With r2SCAN meta-GGA, we obtain for Li3NbO4 (I-43m) a V/N of 9.2 Å3/atom. Experiment gives it a volume of 9.30 Å³/atom (295 K, diffraction). Calculations on rhombohedral Ba12SrAu7(11-20) surface (R-3) with learned potential, on a structure that it relaxed and DFT didn't yield an E_ads(H) from an ML potential on its own relaxed geometry without DFT relaxation of -0.459 eV, a CO adsorption energy E_ads by machine-learned force field (MLFF-optimised geometry, not re-optimised with DFT) of -0.93 eV and an adsorption energy difference (H minus CO) from a machine-learning interatomic potential at its own optimized geometry without DFT reoptimization of 0.47 eV.